Calculations on cubic Zr$_3$Mo$_5$ (space group Im$\bar{3}$m) with DFT (r2SCAN) yield a mean density of states in a window of roughly ±0.2 eV centred on E$_F$ of 1.246 states/eV per atom. With r²SCAN-L, we obtain for cubic MgPdNiIn (space group F$\bar{4}$3m) a volume per atom of 15.8 A^3/atom. Calculations on cubic BeCu$_3$O$_4$ (space group P$\bar{4}$3m) with DFT (PBEsol) yield a formation energy from the elements of -1.00 eV/atom. With DFT (PBEsol), we obtain for monoclinic Mn$_3$Pd$_4$ (space group C2/m) (remark: not the ground state) an aggregate compressional wave velocity V$_P$ of 4.767 km/s, a transverse wave speed c$_T$ in a polycrystalline solid of 2.357 km/s and a Debye temperature from elastic wave velocities of 323.1 K. With DFT (PBEsol), we obtain for L12 Fe$_3$Ge (+1% uniaxial strain along [001]) a mean density of states in a window of roughly ±0.2 eV centred on E$_F$ of 0.772 states/eV per atom, an average v$_F$ of 2.379 10⁵ m/s, an electron spin polarization in an energy window around E$_F$ of -65.57 %, a largest on-site spin moment of 2.128 μB, a MCA energy (positive for easy-axis anisotropy) of 0.022 meV/atom and a MCA energy density (+ easy axis, − easy plane) of 0.299 MJ/m³. Measurements on unstrained Fe3Ge (Pm-3m) find an ordered moment of 2.2 μB (for Fe, magnetization and Mossbauer spectroscopy). Calculations on monoclinic TaNbO$_5$ (space group Pm) (+0.8% biaxial strain in the (001) plane) with DFT (r2SCAN) yield a strain-induced change in total energy of 2.331 meV/atom and a mean in-plane stress σ$_∥$ (positive = tensile) of 3.775 GPa. Calculations on Ni2AuCuSn4 (space group P-31m) with PET-OMat-S (machine-learned potential) yield a formation energy from the elements of -0.18 eV/atom. Calculations on tetragonal TaNb$_6$ (space group I4/mmm) (+2.4% biaxial strain in the (001) plane) with DFT (r2SCAN) yield a lattice strain perpendicular to the (001) planes of -2.883 %.